Simulation summary

LiTaIrAl in No. 216; PBEsol (remark: without LO-TO splitting); ω$_{max}$(Γ) 458 cm⁻¹
Ta$_{2}$V$_{3}$Cr in No. 166; MACE-MPA-0 (machine-learned potential) (remark: without LO-TO splitting); ω$_{max}$(Γ) 282 cm⁻¹
AuAg$_{3}$ in No. 139, -1% isotropic strain within the (001) plane; EAM (force field) (remark: without LO-TO splitting); ω$_{max}$(Γ) 172 cm⁻¹
ZrSi$_{4}$C$_{5}$ in No. 82; GFN1-xTB (tight binding) (remark: without LO-TO splitting); ω$_{max}$(Γ) 717 cm⁻¹
K2CN2 in C2/m; PBEsol (remark: without LO-TO splitting); ω$_{max}$(Γ) 2011 cm⁻¹
Ga$_{2}$AlN$_{3}$ in No. 119; r2SCAN (remark: without LO-TO splitting); ω$_{max}$(Γ) 755 cm⁻¹
VReP$_{2}$ in No. 164; r2SCAN (remark: without LO-TO splitting); ω$_{max}$(Γ) 451 cm⁻¹
BiInNa2I6 in R3, no. 146; HSE06 (remark: without LO-TO splitting); ω$_{max}$(Γ) 131 cm⁻¹
Zr3TaN4 in Pmm2; PET-OMat-S (machine-learned potential) (remark: without LO-TO splitting); ω$_{max}$(Γ) 628 cm⁻¹
Ba$_{3}$CaS$_{4}$ in No. 123, same cell size and shape as Ba$_{3}$CaSe$_{4}$; PBEsol (remark: without LO-TO splitting); ω$_{max}$(Γ) 257 cm⁻¹
CoNiAl2 in P4/mmm, on the lattice of CoNiZn2; PBEsol (remark: without LO-TO splitting); ω$_{max}$(Γ) 391 cm⁻¹
BC8 Si, at a pressure of 6 GPa; SG4 (remark: without LO-TO splitting); ω$_{max}$(Γ) 526 cm⁻¹ [measured: Si (diamond cubic, Fd-3m) at ambient pressure: highest zone-centre phonon 520 cm⁻¹ (single crystal, micro-Raman)]